Calculated properties

Crystal	Symmetry	System	Method	Remark	Mean atomic volume [Å^3/atom]	measured
BTe3O3F15	P6_3/m	-	HSE06+D3	-	14.9	volume 15.40 Å³/atom (diffraction)
CSe2	P42/mnm	at 1.5 GPa	r²SCAN+D3(BJ)	-	26.1	-
MnCoSn intermetallic	I4mm	-	HISS	doubtful	16.6	-
lithium mercury thallium telluride LiHg2TlTe4	I-42m	-	r2SCAN	-	34.9	-
ordered Cd0.125Mg0.875S0.75Se0.25	P3m1	(0001) biaxial strain, ε = +2%	HSE06	-	24.5	-
ordered SnZnTe0.5S0.5Se	P3m1	at 2 gigapascals	r²SCAN+rVV10	-	26.0	-
LiCd2AlTe4	I-42m	-	AM05	-	32.1	-
scandium tin nitride Sc6Sn2N	P-3m1	-	r2SCAN	-	20.2	-